Simulation summary

[DFT (r2SCAN)] YNiPt (Imma): compression modulus = 155 GPa
[r²SCAN+rVV10] rhombohedral bismuth triselenide: compression modulus = 34 GPa; vs observed: bulk modulus 32.9 GPa (powder, equation-of-state fit)
[DFT (r2SCAN)] MoMn4C2 (P21): compression modulus = 119 GPa
[DFT-PBEsol] VFeAu (P4/nmm): compression modulus = 198 GPa
[DFT (r2SCAN)] trisilicon tetranitride (Si3N4) (P-3m1): compression modulus = 107 GPa; vs observed: Si3N4 (P63/m): bulk modulus 270 GPa (equation of state)
[DFT (r2SCAN)] Al3SiBC4 (R3m): compression modulus = 170 GPa
[DFT (r2SCAN)] La5Cu4GaAl15 (I4mm): compression modulus = 84 GPa
[r²SCAN+U] NiPdO3 (R-3): compression modulus = 200 GPa
[DFT (r2SCAN)] Sm3Ir3O11 (Pn-3): compression modulus = 167 GPa
[DFT (r2SCAN)] Nb3C2 (Fddd): compression modulus = 236 GPa
[r²SCAN+U] Cu5Al3F24 (C2/m): compression modulus = 69 GPa
[DFT (r2SCAN)] nickel orthophosphate (Ni3(PO4)2) (P2_1/c): compression modulus = 92 GPa